Formula; Symmetry; System; Functional; Remark; Result; experiment
Sr₂HfTiO₆; P4/mmm; -; PBEsol; -; cell volume per atom 12.8 Å³/atom; -
CsSeO₄; I4₁/amd; -; PBE; -; DOS near EF (about ±0.4 eV) 0.801 states/eV per atom; -
elemental silicon (Si); Cmcm; -; LDA; -; cell volume per atom 19.6 Å³/atom; Si (Fd-3m): volume 20.02 Å³/atom (diffraction)
MgZnO2; Cm; neutral O vacancy (next to 3 Mg and 1 Zn), under -2% of biaxial strain in the (10-10) plane, 32-atom cell; PBE; -; "average outward movement of the atoms coordinating the defect site -0.070 angstrom; maximum host-atom displacement Δr_max 0.360 angstrom"; -
2H-WS2; P63/mmc; sheet, 1 layer; LDA; doubtful: it includes the strain energy of another functional's geometry; ΔHf -0.98 eV per atom; -
Ir₂NiSi₆; I4/mmm; -; vdW-DF-cx; doubtful: it includes the strain energy of another functional's geometry; ΔHf -0.45 eV per atom; -
VNbSe₄; P2₁/c; -; PBEsol; -; cell volume per atom 19.9 Å³/atom; -
Al₃GaP₄(010) slab; Cm; 7.7 Å film; PBE0@PBE; -; calculated direct gap Eg,dir 3.248 eV; -